Computed values

When CoSn2 (I4/mcm) is measured, the volume is 18.42 Å³/atom (diffraction). MACE-MPA-0 (machine-learned potential) predicts that tetragonal cobalt distannide in I4/mcm, #140 has a cell volume per atom of 18.6 Å3/atom.

PBEsol gives orthorhombic BeHgZn3Se5 in C222, #21 (ordered, space group C2, 40% unlike pairs) an average electron effective mass of 0.09 mₑ.

PBEsol predicts that orthorhombic WCoNiCu in Pmmm, #47 has a ΔE_f of 0.23 eV/atom.

HSE06 gives monoclinic FePSe in P21/c, #14 (+1.5% strain applied along the [001] axis) a calculated smallest direct gap of 1.328 eV, a m_h* (harmonic average over directions) of 1.204 mₑ, a strain energy of 3.473 meV per atom and a σ (uniaxial, tension positive) of 5.309 GPa.

HSE06 gives monoclinic Ba2Cu2Cr2TeS5 in Pm, #6 a cell volume per atom of 22.1 Å3/atom.

r²SCAN+rVV10 gives monoclinic CoPtSe4 in C2/m, #12 a crystal density of 8.267 g/cm^3, a mean nearest-neighbour distance of 2.402 Å, a unit cell dimension a of 10.04 Å, a cell length b of 14.52 Å, a lattice parameter c of 8.016 Å and an angle β between the conventional lattice vectors a and c of 128.4 °.

PET-OMat-S (machine-learned potential) gives UPtSn in P-62m (+1.5% uniaxial strain along [1-100]) a strain energy of 1.145 meV per atom and a σ (uniaxial, tension positive) of 1.117 GPa.

OFR2 gives TaPd in P4/nmm (-1.5% biaxial strain in the (001) plane) a D(E) averaged from about 0.2 eV below to about 0.2 eV above E_F of 0.533 states/eV per atom, an average Fermi velocity of 4.570 10⁵ m/s, a strain energy of 7.470 meV per atom and a ⟨σ_∥⟩ (tension positive) of -4.639 GPa.

LDA gives orthorhombic Mn3Ni5 in Cmmm, #65 (+2% strain applied along the [010] axis) a D(E) averaged from about 0.2 eV below to about 0.2 eV above E_F of 0.952 states/eV per atom, an electron spin polarization in an energy window around E_F of 24.97 % and a max. atomic spin moment m_s of 3.265 Bohr magnetons.

HSE06 gives tetragonal MnRh2Al in P4/mmm, #123 a net magnetic moment μ of 1.21 μ_B/atom.

r2SCAN gives MgPb3S2SeTe in I4mm (+0.8% uniaxial strain along [110]) a unit cell dimension a of 6.020 Å, a lattice parameter c of 25.02 Å, a crystal density of 6.713 g/cm^3, a mean nearest-neighbour distance of 2.772 Å, a min. Mg–1NN distance of 2.463 Å and a longest Mg bond length in the first coordination shell of 2.580 Å.

PBEsol predicts that tetragonal calcium molybdenum oxide in P4/nbm, #125 has a median photon energy of the optical transitions of 7.033 eV.

PBEsol gives monoclinic AlNi in C2/m, #12 (-3% (001) biaxial strain) a D(E) averaged from about 0.2 eV below to about 0.2 eV above E_F of 0.375 states/eV per atom, a strain energy of 22.64 meV per atom and a ⟨σ_∥⟩ (tension positive) of -9.643 GPa.

LDA predicts that trigonal potassium hexafluoroplatinate in P-3m1, #164 (remark: doubtful) has a m_h* (harmonic average over directions) of 3.872 mₑ.

vdW-DF2 gives cubic TaTiW2 in Fm-3m, #225 a C44 of 55.44 GPa, a VRH Poisson's ratio of 0.374, a longitudinal wave velocity of the polycrystalline aggregate of 4.359 km s⁻¹, a transverse acoustic velocity v_T in polycrystalline form of 1.954 km s⁻¹ and a Debye temperature from elastic wave velocities of 252.6 K.

HSE06 predicts that PbTaNbO6 in P-1 (P-1 order with 67% unlike pairs) has a ΔE_f of -2.55 eV/atom.

PBEsol predicts that orthorhombic Ni3Ag in Pmm2, #25 has a cell volume per atom of 12.0 Å3/atom.

PET-OMat-S (machine-learned potential) gives rhombohedral RbSbTe2 in R3m, #160 a bulk modulus of 24 GPa.

r2SCAN predicts that Nb2IrAl3 in P63/mmc has a D(E) averaged from about 0.4 eV below to about 0.4 eV above E_F of 0.511 states/eV per atom.

HSE06 predicts that rhombohedral Ba2ZnSO6 in R-3m, #166 has a crystal density of 6.286 g/cm^3, a mean nearest-neighbour distance of 1.949 Å, a unit cell dimension a of 5.596 Å, a lattice parameter c of 27.36 Å and a mean distance d_avg of the 6 nearest atoms from the S site of 1.684 Å.

PBEsol gives orthorhombic LaY2O4 in Cmcm, #63 a softest optical mode frequency at q = 0 (negative if unstable) of 43.00 1/cm.

r2SCAN predicts that MgZnO2 in C2/m has an average electron effective mass of 0.30 mₑ.

In the lab, Ru (P63/mmc) shows a volume of 13.55 Å³/atom (diffraction). HSE06 gives elemental ruthenium a cell volume per atom of 13.2 Å3/atom.

PET-OMat-S (machine-learned potential) gives monoclinic ZrNi3Si2 in C2/m, #12 a softest optical mode frequency at q = 0 (negative if unstable) of 83.47 1/cm.

PET-OMat-S (machine-learned potential) predicts that orthorhombic InGaSTe in Ima2, #46 has a softest optical mode frequency at q = 0 (negative if unstable) of -47.10 1/cm.

HSE06 predicts that orthorhombic Ag2CdGeSeTe3 in Ama2, #40 (remark: doubtful: it includes the strain energy of another functional's geometry) has a relative energy vs. the Cm ordering with 50% heteroatomic pairs of 4.699 meV per atom.

PBEsol predicts that tetragonal TiNbV2N4 in P4/mmm, #123 (-2% (110) biaxial strain) has a cell volume per atom of 9.0 Å3/atom.

LDA gives cubic wolfram in Pm-3n, #223 (-1% strain applied along the [110] axis) (remark: doubtful) a D(E) averaged from about 0.2 eV below to about 0.2 eV above E_F of 0.372 states/eV per atom.

PBEsol gives cubic NaSrPbNbO6 in F-43m, #216 a ΔE_f of -2.16 eV/atom.

PET-OMAD-S (machine-learned potential) gives rhombohedral Hg3Mg2Te5 in R-3m, #166 a cell volume per atom of 26.8 Å3/atom.

PBEsol gives cubic PdZn7 in Fm-3m, #225 a D(E) averaged from about 0.2 eV below to about 0.2 eV above E_F of 0.238 states/eV per atom.

In experiments on Y2SiO5 (C2/c), a = 14.406, b = 6.728, c = 10.421 Å (diffraction, on the paper's own axes). In experiments on unstrained Y2SiO5 (C2/c), the density is 4490 kg/m³ (I2/a setting). r2SCAN gives X2-yttrium monosilicate (+1% (001) biaxial strain) a unit cell dimension a of 14.59 Å, a cell length b of 6.808 Å, a lattice parameter c of 10.39 Å, a crystal density of 4.361 g/cm^3, a mean nearest-neighbour distance of 1.850 Å and a min. Y–1NN distance of 2.211 Å.